rhombohedral Ag2 Co2 Cu3 (R3m) was studied in GGA-PBEsol, where its E_f equals 0.24 eV per atom. Within GGA-PBEsol, trigonal Cd1 Cs1 F6 Sc1 (P312) is found to have an E_f of -3.13 eV per atom. Within r2SCAN meta-GGA, trigonal Cu4 Ni1 Ru5 (P3m1) (remark: doubtful) is found to have an E_f of 0.19 eV per atom. Within vdW-DF, ScOF (Pmmn) (remark: doubtful: it includes the strain energy of another functional's geometry) is found to have an E_f of -4.11 eV per atom. Within PBEsol+D3(BJ), hexagonal Al3 Pd2 U1 (P6/mmm) (remark: not the ground state; doubtful: it includes the strain energy of another functional's geometry) is found to have an E_f of -0.45 eV per atom. Within DFT-LDA, tetragonal Cs1 O4 Rb1 W1 (I-4) is found to have an E_f of -2.41 eV per atom. Within PET-MAD-S 1.6 (machine-learned potential), tetragonal Bi3 In3 Pd1 (I4mm) is found to have an E_f of -0.03 eV per atom. Within SCAN, TiGeO4 (P-4m2) (remark: doubtful: it includes the strain energy of another functional's geometry) is found to have an E_f of -2.43 eV per atom. Within rVV10, C2H4N2S2 (P21/c) is found to have an E_f of -0.01 eV per atom. Within MS-PBEl, tetragonal Co2 Fe1 Ga1 (P4/mmm) (remark: doubtful: it includes the strain energy of another functional's geometry) is found to have an E_f of -0.30 eV per atom. When Co2 Fe1 Ga1 (Fm-3m) is measured, the formation enthalpy is -103 kJ/mol (give or take 0.027, at 298 K, by direct synthesis calorimetry). trigonal Co1 Ni2 Sn3 (P-3m1) was studied in PET-OMat-S (machine-learned potential), where its E_f equals 0.06 eV per atom. NbIrCo2 (Amm2) was studied in SevenNet-0 (machine-learned potential), where its E_f equals -0.30 eV per atom. Within MACE-MPA-0 (machine-learned potential), monoclinic Cd1 Hf1 O5 Si1 (C2/c) is found to have an E_f of -2.82 eV per atom. Within GGA-PBEsol, hexagonal C2 Cr2 Ti1 V1 (P6_3/mmc) is found to have an E_f of -0.28 eV per atom. Sc2Pd2Sn (P4/mbm) was studied in HSE06 hybrid DFT (remark: doubtful: it includes the strain energy of another functional's geometry), where its E_f equals -1.02 eV per atom. hexagonal C2 Se1 Sn4 Te1 (P-6m2) was studied in SevenNet-l3i5 (machine-learned potential) (remark: doubtful: it relaxed to a cell whose proportions differ from the given one's by over 8%), where its E_f equals 0.63 eV per atom.